| crystal | space group | theory | remark | formation energy per atom [eV per atom] | expt. |
|---|---|---|---|---|---|
| Al1 C4 Hf6 Si1 | No. 187 | PBEsol | doubtful: it includes the strain energy of another functional's geometry | -0.96 | - |
| Ag1 As1 Au1 K4 Sb1 | No. 8 | PBEsol | - | -0.43 | - |
| Al1 Mo1 Ru2 | No. 225 | optB88-vdW | - | -0.29 | - |
| B1 Ga1 N2 | No. 156 | LDA | doubtful: it includes the strain energy of another functional's geometry | -0.67 | - |
| Ga1 In5 P6 | No. 157 | PBE | - | -0.26 | - |
| K4Ag2AsBi | Amm2 | PET-MAD-S 1.6+D3(BJ) (machine-learned potential) | - | -0.46 | - |
| MoGeSi | Pmc21 | SCAN | doubtful: it includes the strain energy of another functional's geometry | -0.31 | - |
| Hf1 O4 Zr1 | No. 65 | LAK | doubtful: it includes the strain energy of another functional's geometry | -3.85 | - |
| Hf1 O8 Pb1 Si2 | No. 44 | PBEsol | - | -2.29 | - |
| NiAl | Pnma | PBE | - | -0.56 | NiAl (Pm-3m): formation enthalpy -120 kJ/mol (give or take 0.041, by oxide melt solution calorimetry) |
| In1 N2 Sc1 | No. 156 | SevenNet-0 (machine-learned potential) | - | -0.83 | - |
| Hf1 S1 Te1 | No. 160 | r2SCAN | - | -1.22 | - |
| B1 Mg1 O3 Rb1 | No. 194 | MACE-MPA-0 (machine-learned potential) | - | -2.39 | - |
| FeNi2 | Fd-3m | LDA | - | 0.17 | - |
| As1 Cu1 I1 Pt1 | No. 156 | PBEsol | - | -0.01 | - |
| Si4 Ta2 Ti1 Zr1 | No. 25 | LAK | doubtful: it includes the strain energy of another functional's geometry | -0.25 | - |